Bi3SbSe2Te4, atomically thin sheet, +0.75% equibiaxial in-plane strain / PBEsol (remark: doubtful) / E_vac − E_VBM: 5.73 eV
ordered YSc0.5In0.5N2 in R3m, No. 160 / MACE-MPA-0 (machine-learned potential) / cell volume per atom: 13.5 A^3/atom
S6TiWZr, atomically thin sheet / PBE / WF: 5.49 eV
CuPt-ordered GaP0.5As0.5 in R3m, No. 160, ε_biax = +1.5% in the (11-20) plane / GW (G0W0 from PBE) / calculated Eg: 1.59 eV; vs measured: unstrained GaP0.5As0.5 (alloy, F-43m): band gap 2.0 eV (300 K)
rock-salt PbTe in Fm-3m, No. 225 / PBEsol / calculated Eg: 0.65 eV; vs measured: band gap 0.31 eV (cubic, 298 K)
selenospinel CuRh2Se4, ε_biax = -1.6% in the (001) plane / PBEsol / calculated Eg: 0.00 eV; vs measured: unstrained CuRh2Se4 (spinel, Fd-3m): band gap 0 eV (a metal, no gap)
NiSi4Ti3 in Pm, No. 6 / PBEsol / calculated density: 4.744 g/cm3 / nearest-neighbor distance averaged over all atoms: 2.433 angstrom / unit-cell parameter a: 4.950 angstrom / b: 3.893 angstrom / c lattice constant: 5.875 angstrom / lattice angle β of the conventional cell: 103.4 degrees
NbO8Ti2W in Immm, No. 71 / PBEsol / density of electronic states g(E) within roughly 0.4 eV on either side of the Fermi level: 0.514 states/eV per atom
SSeW in P3m1, No. 156 / optB88-vdW (remark: doubtful: it includes the strain energy of another functional's geometry) / heat of formation: -0.75 eV/atom
Ga2Pb in P-3m1, No. 164, lattice parameters set to Al2Pb values / r2SCAN / calculated Eg: 0.00 eV
CrSb2 in Pnn2 / WC / density of electronic states g(E) within roughly 0.4 eV on either side of the Fermi level: 0.323 states/eV per atom / largest atomic spin magnetic moment: 2.708 Bohr magnetons; vs measured: CrSb2 (Pnnm): ordered moment 1.94 μB (for Cr, by neutron diffraction)
In3N6Sc2Y in C2, No. 5 / PET-OMat-S (machine-learned potential) / cell volume per atom: 12.8 A^3/atom
AlAs3Ga2 in P-4m2, No. 115, P-4m2 atomic arrangement with 22% mixed pairs / MACE-MPA-0+D3(BJ) (machine-learned potential) / energy difference ΔE with respect to the P-4m2 arrangement having 44% dissimilar-atom pairs: 0.355 meV/atom
ordered In0.25Ga0.75As in P-43m, No. 215 / HSE06 / calculated min. direct gap: 0.757 eV; vs measured: In0.25Ga0.75As (alloy, F-43m): band gap 1.18 eV (film, strained on GaAs, optical measurement)
stannite CdCu2Se4Sn, ε_biax = -2.4% in the (001) plane / PBEsol / cell volume per atom: 23.6 A^3/atom; vs measured: unstrained CdCu2Se4Sn (I-42m): volume 24.26 Å³/atom (diffraction)
BrI2Tl3 in P4/mmm, No. 123 / PET-OMAD-S (machine-learned potential) / bulk elastic modulus: 22 GPa